First-principles data

Within PET-OMAD-S (machine-learned potential), BaYPt₂ (P4/mmm) is found to have a Hill-averaged shear modulus G_H of 26.59 GPa, an E_VRH of 71.40 GPa, a c11 of 114.8 GPa, a c12 of 55.05 GPa, a c13 of 49.33 GPa and a c33 of 144.2 GPa.

Within r²SCAN, MgVO₃ (Cmcm) is found to have a calculated maximum gap around the Fermi energy of 2.019 eV and a calculated energy gap between occupied and unoccupied states of 1.811 eV.

Rh₂MoWO₁₀ (Pmm2) was studied in GGA-PBEsol (remark: doubtful: the cell and its end members may not have kept one structure), where its excess enthalpy over a mechanical mixture of Pmma RhMoO₅ and Pmma RhWO₅ equals -1.195 meV/atom.

PdSe2 (Pa-3) was studied in AM05, where its calculated band gap equals 0.00 eV. Experimentally, PdSe2 (layered pentagonal, Pbca) has a band gap of 0.5 eV (optical transmission and reflection).

Within PET-MAD-S 1.6 (machine-learned potential), Zr₄Mo₃WSi₄ (C2/m) is found to have a bulk modulus B_0 of 160 GPa.

the (100) NiCu₅ surface (C2/m) (slab thickness = 15.0 Å) was studied in GGA-PBEsol, where its specific surface energy equals 1.91 J m⁻².

Within r²SCAN, Li₃AgF₄ (Pm-3m) is found to have a conduction-band effective mass of 0.59 m_0.

AgIn₃ (P-6m2) was studied in PBEsol+D3(BJ) (remark: doubtful: it includes the strain energy of another functional's geometry), where its formation energy per atom equals 0.08 eV/atom.

Within HISS, AgBi₂Se₃Cl (P2₁/m) is found to have a calculated band gap of 1.24 eV.

Within r²SCAN, a substitutional I impurity at the Se site (ISe) (next to 2 Cu and 3 Sc) in ScCuSe₂ (P2/m) (1 out of 16) (remark: doubtful: it includes the strain energy of another functional's geometry) is found to have a substitutional energy of 1.44 eV.

A substitutional Hf impurity at the Ti site (HfTi) in Ti₂PS₂ (R-3m) (1 out of 14) was studied in TM, where its density of states within about 0.4 eV of the Fermi energy equals 0.428 states/eV per atom.

the (100) Ti₂PtAl₃ surface (Cmmm) (slab thickness = 9.5 Å) was studied in r²SCAN, where its average nearest-neighbor distance equals 2.687 Å, its slab thickness between the outermost nuclei equals 7.699 Å and its shortest nearest-neighbor distance equals 2.546 Å.

Within SevenNet-0 (machine-learned potential), the (10-10) CaPd₂Sn surface (P6₃/mmc) (slab thickness = 3.9 Å) is found to have a specific surface energy of 1.01 J m⁻².

Within HSE06, Cr substituting for V in CaV2O5 (Pmmn) (1 in 8) (remark: not the ground state) is found to have a calculated energy gap between occupied and unoccupied states of 2.183 eV, a total magnetic moment per cell of 9 Bohr magnetons and a maximum site-projected spin moment of 1.670 Bohr magnetons.

A substitutional Sb impurity at the Nb site (SbNb) in Rb₂NbCl₆ (Fm-3m) (1 out of 4) was studied in r2SCAN+SOC, where its substitutional energy equals 2.06 eV.

A substitutional Pb impurity at the Si site (Pb(Si)) in cubic V₃Si (Pb doping level: 12.5%) was studied in HSEsol, where its density of states within about 0.4 eV of the Fermi energy equals 0.689 states/eV per atom.